Compound & Symmetry & Case & Theory & Remark & Result & measured \\
\hline
rhombohedral PtPd3Cu3 & R-3, rhombohedral & - & SevenNet-l3i5 (machine-learned potential) & - & shear modulus (VRH average) 52.98 GPa; Young's modulus E in the Hill approximation 145.1 GPa; single-crystal elastic constant C11 275.5 GPa; single-crystal elastic constant C12 152.2 GPa; single-crystal elastic constant C13 126.3 GPa; single-crystal elastic constant C33 302.5 GPa & - \\
tetragonal Ta3RhPt2 & P4/mmm, tetragonal & - & DFT (r2SCAN) & - & electronic density of states near the Fermi level (within about 0.4 eV) 0.612 states/eV per atom; shear modulus (VRH average) 111.2 GPa; Young's modulus E in the Hill approximation 292.4 GPa; single-crystal elastic constant C11 467.7 GPa; single-crystal elastic constant C12 133.4 GPa; single-crystal elastic constant C13 176.0 GPa & - \\
monoclinic Ru2Al3Ga & C2, monoclinic & - & DFT (r2SCAN) & - & theoretical band-gap energy 0.20 eV & - \\
orthorhombic In4Al2P3As3 & Pmm2, orthorhombic & neutral missing indium atom (V_In) (site 4 of 4), 24-atom supercell, referenced to the pure elements & DFT (LDA) & doubtful: it includes the strain energy of another functional's geometry & defect formation enthalpy ΔHf 2.96 eV & - \\
HfAl & - & (110) film, about 12 Å thick, with Zr for the outermost Hf & DFT (PBEsol) & - & vacuum work function 3.10 eV & - \\
cubic LaYPdCu(110) surface & F-43m, cubic & 7.5 Å thin film & DFT (PBEsol) & doubtful & electronic density of states near the Fermi level (within about 0.2 eV) 0.832 states/eV per atom & - \\
monoclinic Ta11Mo5 & Pm, monoclinic & neutral missing tantalum atom (V_Ta) (site 5 of 8), 32 atoms/cell & DFT (PBEsol) & - & electronic density of states near the Fermi level (within about 0.4 eV) 0.945 states/eV per atom & - \\
cubic TaMnCo2(110) surface & Fm-3m, cubic & 6.2 Å thin film & vdW-DF-C09 & doubtful: the result may owe much to the strain of another method's geometry & vacuum work function 4.36 eV & - \\
InAlP2 & Pmm2 & neutral In vacancy (site 3 of 3), 24-atom cell & hybrid DFT (HSE06) & - & theoretical energy gap between occupied and unoccupied states 0.000 eV & - \\
rock-salt VN & Fm-3m & - & r2SCAN+D3(BJ) & - & electronic density of states near the Fermi level (within about 0.4 eV) 0.849 states/eV per atom & - \\
LiBa2ReN4 & P21/m & Rb substituting for Ba (4-fold site), 1 in 8 & DFT (r2SCAN) & - & theoretical max. energy gap near EF 2.030 eV; theoretical energy gap between occupied and unoccupied states 0.000 eV & - \\
Au2AgSn & P4/mmm & Pd substituting for Ag, 1 in 8 & DFT (r2SCAN) & - & electronic density of states near the Fermi level (within about 0.4 eV) 0.292 states/eV per atom & - \\
monoclinic In6N5As & Cm, monoclinic & neutral missing indium atom (V_In) (site 1 of 4), 36-atom supercell, referenced to the pure elements & SevenNet-l3i5 (machine-learned potential) & - & defect formation enthalpy ΔHf 1.82 eV & - \\
monoclinic Cd3ZnSn2O8 & Pm, monoclinic & neutral missing oxygen atom (V_O) (site 3 of 8), 28 atoms/cell & hybrid DFT (HSE06) & - & theoretical max. energy gap near EF 0.860 eV; theoretical energy gap between occupied and unoccupied states 0.860 eV & - \\
orthorhombic Y4AsSe3 & Cmmm, orthorhombic & selenium-site tellurium (Te_Se) (site 1 of 2), 1/12 substitution & DFT (r2SCAN) & - & electronic density of states near the Fermi level (within about 0.4 eV) 0.398 states/eV per atom & - \\
monoclinic BiInSb2Se6 & Cm, monoclinic & two-dimensional crystal, 1 monolayer & SCAN+rVV10 & doubtful & EA 4.71 eV & - \\
monoclinic Nb2Te3 & C2/m, monoclinic & - & DFT (PBEsol) & - & mean atomic volume 23.7 Å³ per atom & - \\
MgGeAs2 & I-42d & Nb substituting for Mg, 1 in 10 & DFT (r2SCAN) & - & a-axis length 5.939 Å; unit cell dimension c 11.21 Å; doped-site bond distance d_avg, averaged over the 4 nearest neighbours 2.525 Å; relative change in volume per atom 0.231 % & - \\
monoclinic Al2Ge2O7 & P21/c, monoclinic & - & DFT (PBEsol) & - & ΔHf -2.29 eV/atom & - \\
monoclinic AgAuS2(010) surface & C2/m, monoclinic & 7.2 Å thin film & r2SCAN+SOC & doubtful: it includes the strain energy of another functional's geometry & specific surface energy 1.07 J/m² & - \\
SrPd4Ag & F-43m & - & MACE-MPA-0 (machine-learned potential) & - & ΔHf -0.33 eV/atom & - \\
orthorhombic Sc6Au5Ga & Cmmm, orthorhombic & - & MACE-MPA-0 (machine-learned potential) & - & ΔHf -0.78 eV/atom & - \\
tetragonal Y5PdCu4 & P4/mmm, tetragonal & neutral missing palladium atom (V_Pd), 40-atom supercell, referenced to the pure elements & N12 & doubtful: it includes the strain energy of another functional's geometry & defect formation enthalpy ΔHf 2.26 eV & - \\
GaF3 & R-3c & (10-10) surface, 5.8 Å film & SevenNet-0 (machine-learned potential) & - & specific surface energy 0.51 J/m² & - \\
cubic SnCoGe(110) surface & F-43m, cubic & 14.5 Å thin film & DFT (PBEsol) & - & vacuum work function 4.58 eV & - \\
CdI2-type HfSe2 & - & hafnium-site ruthenium (Ru_Hf), Ru doping level: 25% & HISS & - & theoretical energy gap between occupied and unoccupied states 0.265 eV; total spin moment per cell 2 μ_B; maximum spin magnetic moment on a single atom 1.692 μ_B & - \\
trigonal ZrNb2MoN4(11-20) surface & P3m1, trigonal & 6.0 Å thin film & DFT (PBEsol) & - & electronic density of states near the Fermi level (within about 0.2 eV) 0.605 states/eV per atom & - \\
cubic MgPtSn & F-43m, cubic & neutral missing tin atom (V_Sn), 24-atom supercell, referenced to the pure elements & LAK & doubtful & defect formation enthalpy ΔHf 2.06 eV & - \\
orthorhombic MgSc6Ir5(001) surface & Immm, orthorhombic & 6.9 Å thin film & DFT (r2SCAN) & - & ⟨dNN⟩ 2.727 Å; z_max − z_min of the slab's atomic positions 4.885 Å; shortest nearest-neighbor distance 2.656 Å & - \\
monoclinic ZnHgSSe & Cc, monoclinic & - & DFT (r2SCAN) & doubtful: it includes the strain energy of another functional's geometry & energy relative to the composition-weighted average of Hg2SSe and Zn2SSe in their I-42d forms 6.257 meV atom⁻¹ & - \\
tetragonal MoPt(101) surface & P4/mmm, tetragonal & 9.0 Å thin film & DFT (PBEsol) & - & specific surface energy 2.42 J/m² & - \\
rhombohedral Sr3NiIrO6 & R-3c, rhombohedral & - & DFT (PBEsol) & doubtful: the moment doesn't fit the electron count, so bands are partly filled on this k-mesh & electronic density of states near the Fermi level (within about 0.4 eV) 0.585 states/eV per atom; spin polarization around the Fermi energy -4.02 %; maximum spin magnetic moment on a single atom 1.298 μ_B & ordered moment 1.5 μB (rhombohedral chain structure (K4CdCl6-type), for Ni, 2 K, neutron powder diffraction) \\